Sc2HfGa (No. 123) by PBEsol => resistivity times mean free path, ρλ (mean over directions) 12.92 10⁻¹⁶ Ω m², resistivity times mean free path, ρλ (in the basal plane) 11.02 10⁻¹⁶ Ω m², resistivity times mean free path, ρλ (along c) 19.70 10⁻¹⁶ Ω m², Poisson's ratio (Hill average) 0.244, longitudinal speed of sound in a polycrystal 4.731 km/s, transverse speed of sound in a polycrystal 2.754 km/s
Sr3CaMg2 (No. 123), in the Ba3CaMg2 lattice by PBEsol => resistivity from phonons at 300 K (in the basal plane) 28.80 μΩ cm, resistivity from phonons at 300 K (along c) 35.95 μΩ cm, electron-phonon coupling constant λ 0.256, electrons' mean free path at 300 K 7.089 nm
TaTi5C6 (P-3m1) by PBEsol => resistivity at 300 K 19.3 μΩ cm
TiPt5 (No. 65) by r2SCAN => lattice constant a 3.879 Å, lattice constant b 11.81 Å, lattice constant c 3.967 Å, density 18.70 g/cm³, mean distance to the nearest neighbour 2.718 Å
chalcostibite CuSbS2 (No. 62), P = 2 GPa by PBEsol (remark: without LO-TO splitting) => highest zone-center phonon 358 cm-1 [expt.: CuSbS2 (chalcostibite, Pnma): highest zone-centre phonon 335 cm⁻¹ (film, Raman)]
Rh3Cu (No. 123) by r2SCAN (remark: doubtful) => mean Fermi velocity 4.041 10⁵ m/s
Tl4InBr3I2 (C2/m) by r2SCAN+SOC => calculated smallest direct gap 1.868 eV
MgSc2GeN4 (I-42m) by PET-OMat-S+D3(BJ) (machine-learned potential) => elastic constant C44 67.20 GPa, Poisson's ratio (Hill average) 0.333, longitudinal speed of sound in a polycrystal 7.477 km/s, transverse speed of sound in a polycrystal 3.742 km/s, elastic Debye temperature 529.5 K